Calculated properties

crystal & space group & system & measured & functional & result \\
\hline
Ba2LiCuAs2 & C2/m & 1 + 1 superlattice & - & PET-MAD-S 1.6 (machine-learned potential) & GH 18.16 GPa; VRH Young's modulus 46.47 GPa; frequency of the highest optical mode at Γ in the computed cell 548.7 1/cm; ν_VRH 0.280; longitudinal acoustic velocity (polycrystalline average) 3.617 km s⁻¹; transverse wave speed cT in a polycrystalline solid 2.000 km s⁻¹ \\
monoclinic Zn2Cd2S2SeTe & C2, no. 5 & 1/1 superlattice & - & Stillinger-Weber (force field) & GH 33.19 GPa; VRH Young's modulus 85.25 GPa; frequency of the highest optical mode at Γ in the computed cell 424.7 1/cm; ν_VRH 0.284; longitudinal acoustic velocity (polycrystalline average) 4.609 km s⁻¹; transverse wave speed cT in a polycrystalline solid 2.531 km s⁻¹ \\
hexagonal FePtNi & P-6m2, no. 187 & - & - & EAM (force field) & GH 55.69 GPa; VRH Young's modulus 154.0 GPa; C11 350.9 GPa; C12 189.4 GPa; C13 126.2 GPa; C33 380.1 GPa \\
wolframite-type magnesium molybdate & - & - & - & SevenNet-0 (machine-learned potential) & GH 39.80 GPa; VRH Young's modulus 107.5 GPa; ν_VRH 0.350; longitudinal acoustic velocity (polycrystalline average) 6.206 km s⁻¹; transverse wave speed cT in a polycrystalline solid 2.980 km s⁻¹; ΘD (elastic) 443.5 K \\
hexagonal Hf6MnInBi & P-6, no. 174 & - & - & MACE-MPA-0 (machine-learned potential) & GH 45.96 GPa; VRH Young's modulus 120.8 GPa; C11 169.5 GPa; C12 84.24 GPa; C13 90.07 GPa; C33 122.1 GPa \\
orthorhombic SrIrRhB2 & F222, no. 22 & 1/1 superlattice & - & SevenNet-l3i5 (machine-learned potential) & GH 34.75 GPa; VRH Young's modulus 96.54 GPa; frequency of the highest optical mode at Γ in the computed cell 742.5 1/cm; ν_VRH 0.389; longitudinal acoustic velocity (polycrystalline average) 4.715 km s⁻¹; transverse wave speed cT in a polycrystalline solid 2.008 km s⁻¹ \\
orthorhombic SnPbBi2O4Cl2 & Amm2, no. 38 & - & - & MACE-MPA-0 (machine-learned potential) & GH 16.10 GPa; VRH Young's modulus 43.49 GPa; frequency of the highest optical mode at Γ in the computed cell 499.4 1/cm; ν_VRH 0.351; longitudinal acoustic velocity (polycrystalline average) 3.098 km s⁻¹; transverse wave speed cT in a polycrystalline solid 1.484 km s⁻¹ \\
trigonal MgYCuAs2 & P3m1, no. 156 & - & - & PBEsol & GH 42.77 GPa; VRH Young's modulus 108.1 GPa; C11 151.5 GPa; C12 48.07 GPa; C13 46.52 GPa; C33 108.9 GPa \\
tetragonal CuIrAl4 & P4/mmm, no. 123 & 1/1 superlattice & - & PET-OMAD-S (machine-learned potential) & GH 35.65 GPa; VRH Young's modulus 96.27 GPa; ν_VRH 0.350; longitudinal acoustic velocity (polycrystalline average) 5.000 km s⁻¹; transverse wave speed cT in a polycrystalline solid 2.402 km s⁻¹; ΘD (elastic) 317.2 K \\
Ta2WAl & P4/mmm & - & - & PET-OMat-S (machine-learned potential) & GH 74.30 GPa; VRH Young's modulus 197.9 GPa; C11 259.5 GPa; C12 171.1 GPa; C13 153.7 GPa; C33 285.0 GPa \\
MoCo3Ni4 & I4/mmm & - & - & EAM (force field) & GH 49.66 GPa; VRH Young's modulus 135.2 GPa; C11 178.9 GPa; C12 158.6 GPa; C13 150.3 GPa; C33 182.2 GPa \\
tetragonal TiNbCu4Al2 & P4/mmm, no. 123 & 1/1 superlattice & - & MACE-MPA-0 (machine-learned potential) & GH 57.11 GPa; VRH Young's modulus 150.6 GPa; C11 178.2 GPa; C12 103.1 GPa; C13 124.9 GPa; C33 184.2 GPa \\
tetragonal TiMnCo4Sn2 & P4/nmm, no. 129 & 2/2 superlattice & - & PET-OMat-S (machine-learned potential) & GH 81.84 GPa; VRH Young's modulus 209.6 GPa; ν_VRH 0.281; longitudinal acoustic velocity (polycrystalline average) 5.562 km s⁻¹; transverse wave speed cT in a polycrystalline solid 3.072 km s⁻¹; ΘD (elastic) 425.0 K \\
orthorhombic AgAu & Pmma, no. 51 & 1/1 superlattice & - & HISS & GH 34.83 GPa; VRH Young's modulus 94.99 GPa; ν_VRH 0.364; longitudinal acoustic velocity (polycrystalline average) 3.359 km s⁻¹; transverse wave speed cT in a polycrystalline solid 1.555 km s⁻¹; ΘD (elastic) 200.6 K \\
zinc blende SiGe & - & - & - & vdW-DF-C09 & GH 55.85 GPa; VRH Young's modulus 135.1 GPa; C11 131.8 GPa; C12 50.21 GPa; C44 68.94 GPa; ν_VRH 0.209 \\
orthorhombic HfCoB3 & Cmcm, no. 63 & - & - & PET-OMat-S (machine-learned potential) & GH 190.1 GPa; VRH Young's modulus 456.7 GPa; frequency of the highest optical mode at Γ in the computed cell 802.6 1/cm; ν_VRH 0.202; longitudinal acoustic velocity (polycrystalline average) 7.222 km s⁻¹; transverse wave speed cT in a polycrystalline solid 4.415 km s⁻¹ \\
cadmoselite (cadmium selenide) & - & - & shear modulus = 15.29 GPa (polycrystal, 295 K, from pulse-echo speeds of sound), Young's modulus = 50 GPa, C11 = 74.1 GPa, C12 = 46.1 GPa (wurtzite), C13 = 39.3 GPa (hexagonal, point group 6mm, single crystal), C33 = 83.6 GPa (hexagonal) & PBEsol+D3(BJ) & GH 14.02 GPa; VRH Young's modulus 38.90 GPa; C11 77.21 GPa; C12 51.11 GPa; C13 43.54 GPa; C33 88.01 GPa \\
rhombohedral VCoNiSi3 & R3m, no. 160 & - & - & SevenNet-l3i5 (machine-learned potential) & GH 34.83 GPa; VRH Young's modulus 98.86 GPa; C11 247.3 GPa; C12 182.8 GPa; C13 172.6 GPa; C33 283.8 GPa \\
monoclinic MoWAg2CuAl3 & Pm, no. 6 & 2/2 superlattice & - & EAM (force field) & GH 33.67 GPa; VRH Young's modulus 90.33 GPa; ν_VRH 0.341; longitudinal acoustic velocity (polycrystalline average) 4.152 km s⁻¹; transverse wave speed cT in a polycrystalline solid 2.038 km s⁻¹; ΘD (elastic) 268.3 K \\
monoclinic Co2Ni2In2BiSb & Pm, no. 6 & 1/1 superlattice & - & PET-OMat-S (machine-learned potential) & GH 37.61 GPa; VRH Young's modulus 100.4 GPa; frequency of the highest optical mode at Γ in the computed cell 230.1 1/cm; ν_VRH 0.335; longitudinal acoustic velocity (polycrystalline average) 4.044 km s⁻¹; transverse wave speed cT in a polycrystalline solid 2.014 km s⁻¹ \\
rhombohedral RbAlAsH & R3m, no. 160 & - & - & PET-MAD-S 1.6+D3(BJ) (machine-learned potential) & GH 26.55 GPa; VRH Young's modulus 64.45 GPa; C11 82.84 GPa; C12 27.09 GPa; C13 15.49 GPa; C33 61.81 GPa \\
tetragonal Pd2Pt2NiCu3 & P4mm, no. 99 & 1/1 superlattice & - & EAM (force field) & GH 50.92 GPa; VRH Young's modulus 138.5 GPa; frequency of the highest optical mode at Γ in the computed cell 244.9 1/cm; ν_VRH 0.360; longitudinal acoustic velocity (polycrystalline average) 4.130 km s⁻¹; transverse wave speed cT in a polycrystalline solid 1.933 km s⁻¹ \\
monoclinic Ti4Ni3Pt3 & C2/m, no. 12 & 2/2 superlattice & - & MACE-MPA-0 (machine-learned potential) & GH 51.81 GPa; VRH Young's modulus 139.2 GPa; ν_VRH 0.343; longitudinal acoustic velocity (polycrystalline average) 4.460 km s⁻¹; transverse wave speed cT in a polycrystalline solid 2.181 km s⁻¹; ΘD (elastic) 298.9 K \\
trigonal VCrN & P31m, no. 157 & 1/1 superlattice & - & PET-OMat-S (machine-learned potential) & GH 126.3 GPa; VRH Young's modulus 326.4 GPa; frequency of the highest optical mode at Γ in the computed cell 675.8 1/cm; ν_VRH 0.292; longitudinal acoustic velocity (polycrystalline average) 8.163 km s⁻¹; transverse wave speed cT in a polycrystalline solid 4.424 km s⁻¹ \\
tetragonal HfTaMn2 & P4/mmm, no. 123 & - & - & PET-OMat-S (machine-learned potential) & GH 71.08 GPa; VRH Young's modulus 188.8 GPa; C11 334.6 GPa; C12 109.5 GPa; C13 107.5 GPa; C33 328.7 GPa \\
monoclinic Co4NiPt & P21/m, no. 11 & 4/4 superlattice & - & EAM (force field) & GH 58.56 GPa; VRH Young's modulus 158.9 GPa; ν_VRH 0.357; longitudinal acoustic velocity (polycrystalline average) 4.747 km s⁻¹; transverse wave speed cT in a polycrystalline solid 2.238 km s⁻¹; ΘD (elastic) 331.4 K \\
orthorhombic CuAgP2N4 & P2221, no. 17 & 2/2 superlattice & - & PET-OMat-S+D3(BJ) (machine-learned potential) & GH 78.94 GPa; VRH Young's modulus 208.1 GPa; ν_VRH 0.318; longitudinal acoustic velocity (polycrystalline average) 7.114 km s⁻¹; transverse wave speed cT in a polycrystalline solid 3.675 km s⁻¹; ΘD (elastic) 563.4 K \\
tetragonal MgAlY6C2 & P4/mmm, no. 123 & 1/1 superlattice & - & MACE-MPA-0 (machine-learned potential) & GH 48.53 GPa; VRH Young's modulus 118.6 GPa; ν_VRH 0.222; longitudinal acoustic velocity (polycrystalline average) 5.649 km s⁻¹; transverse wave speed cT in a polycrystalline solid 3.376 km s⁻¹; ΘD (elastic) 387.0 K \\
monoclinic MoTeSeF & P2/m, no. 10 & 1/1 superlattice & - & PET-MAD-S 1.6 (machine-learned potential) & GH 33.98 GPa; VRH Young's modulus 90.62 GPa; ν_VRH 0.334; longitudinal acoustic velocity (polycrystalline average) 4.311 km s⁻¹; transverse wave speed cT in a polycrystalline solid 2.154 km s⁻¹; ΘD (elastic) 273.4 K \\
tetragonal W2Ag2CuAl3 & P4mm, no. 99 & - & - & PET-MAD-S 1.6 (machine-learned potential) & GH 56.87 GPa; VRH Young's modulus 152.8 GPa; C11 228.0 GPa; C12 162.5 GPa; C13 111.7 GPa; C33 239.2 GPa \\
monoclinic VMoB3 & C2/m, no. 12 & 2/2 superlattice & - & MACE-MPA-0 (machine-learned potential) & GH 220.3 GPa; VRH Young's modulus 543.5 GPa; ν_VRH 0.234; longitudinal acoustic velocity (polycrystalline average) 9.725 km s⁻¹; transverse wave speed cT in a polycrystalline solid 5.733 km s⁻¹; ΘD (elastic) 913.1 K \\
tetragonal silver gallium selenide (AgGaSe2) & P-4m2, no. 115 & - & - & optPBE-vdW & GH 15.34 GPa; VRH Young's modulus 41.68 GPa; C11 75.92 GPa; C12 24.81 GPa; C13 42.44 GPa; C33 72.23 GPa \\